C8H10N4Se2 (C2/c): calculated and measured properties

### Volume
| source | value | notes |
|---|---|---|
| measured | 11.21 Å³/atom | 293 K, diffraction |
| r2SCAN+rVV10 | 10.52 Å³/atom | calculated |